DFT results

EV93 run on tetragonal B4P3As in I-42m finished: calculated E_gap = 1.4 eV
WC run on cubic BaSi2 in P4332 (remark: without LO-TO splitting) finished: highest phonon wavenumber at q = 0 (without LO–TO splitting) = 363 1/cm [experimental value: BaSi2 (orthorhombic, Pnma): highest zone-centre phonon 486 cm⁻¹ (film, Raman microscopy)]
TM run on HfZr2S3Te3 in Cm, at 6 GPa finished: near-Fermi-level density of states (DOS, window half-width ≈ 0.2 eV) = 0.196 states/eV per atom
MACE-MPA-0 (machine-learned potential) run on monoclinic Ti4Si2SnPb in P2/m finished: enthalpy of formation = -0.3 eV/atom